Formula; Space group; System; Theory; Remark; Result; measured
CdSc2S4; Fd-3m; -; BEEF-vdW; -; E_f -1.61 eV/atom; -
O8Te3Zr; #206; -; LDA; -; low-frequency dielectric constant 69.7; static permittivity 68 (ceramic, microwave, about 4 GHz, 4% porosity)
CoF3Rb; #221; -; r2SCANh; -; E_f -2.77 eV/atom; -
ClFeO; #59; -; PBE0; in its own antiferromagnetic order; net spin moment 0.00 μ_B/atom; -
fluorite CdF2; #225; -; vdW-DF2; -; "isotropic modulus of rigidity 26.4 GPa; Young's modulus of a randomly oriented polycrystal 72.4 GPa; ν_iso 0.368; second-order elastic constant C11 157 GPa; second-order elastic constant C12 58.8 GPa; second-order elastic constant C13 58.8 GPa"; shear modulus 32.62 GPa (fluorite, 295 K, Hill average of single-crystal constants, ultrasonic pulse), Poisson's ratio 0.36 (fluorite, 295 K, Hill average of single-crystal constants, ultrasonic pulse), C11 182.7 GPa (fluorite, single crystal, 300 K, ultrasonic), C12 67 GPa (cubic)
Hg2Pt; #123; -; r²SCAN; -; crystal cohesive energy 2.30 eV/atom; -
huebnerite MnO4W; -; -; PBE0; without LO-TO splitting; highest-frequency Γ mode without LO–TO splitting 906 1/cm; highest zone-centre phonon 885 cm⁻¹ (Raman and IR spectroscopy)
Cs2PdSe8; #142; -; r2SCANh; -; E_f -0.61 eV/atom; -
monoclinic As2Te3; -; -; r2SCAN0; -; E_f 0.03 eV/atom; formation enthalpy -38 kJ/mol, or -0.0788 eV/atom
Ti3AlC2; P63/mmc; -; HSEsol; -; "a 3.037 angstrom; lattice parameter c 18.418 angstrom"; a = 3.079, c = 18.589 Å (polycrystal, Rietveld refinement)
Fe2LuO4; #166; -; vdW-DF2; -; "a 3.474 angstrom; lattice parameter c 26.045 angstrom"; a = 3.441, c = 25.28 Å (diffraction)
hexagonal GePd2; #189; -; MS2; -; "a 6.685 angstrom; lattice parameter c 3.411 angstrom"; a = 6.712, c = 3.408 Å (Fe2P type)
CaF3Rb; #221; -; PBE; -; "isotropic modulus of rigidity 26.2 GPa; Young's modulus of a randomly oriented polycrystal 66.4 GPa; ν_iso 0.266; second-order elastic constant C11 99.6 GPa; second-order elastic constant C12 21.1 GPa; second-order elastic constant C13 21.1 GPa"; shear modulus 27.28 GPa (perovskite, 298 K, Hill average of measured single-crystal constants, ultrasonic pulse), Poisson's ratio 0.27 (cubic perovskite, 298 K, Hill average of measured single-crystal elastic constants, ultrasonic pulse)
Heusler AlNi2Zr; -; -; PBE0; -; site-resolved spin magnetic moment of Ni 0.00 μ_B; -
rock-salt SmS; Fm-3m; 4f electrons in the valence; revPBE; -; "isotropic modulus of rigidity 37.8 GPa; Young's modulus of a randomly oriented polycrystal 90.2 GPa; ν_iso 0.193; second-order elastic constant C11 125 GPa; second-order elastic constant C13 11.0 GPa; second-order elastic constant C33 125 GPa"; shear modulus 36.5 GPa (NaCl type, polycrystal), Young's modulus 88.18 GPa (NaCl type, polycrystal), Poisson's ratio 0.208 (NaCl type, polycrystal), C11 120 GPa (cubic)
LiMgO4V; #63; -; r2SCAN+D3; -; cell volume per atom 10.6 Å3/atom; volume 10.80 Å³/atom (293 K, diffraction)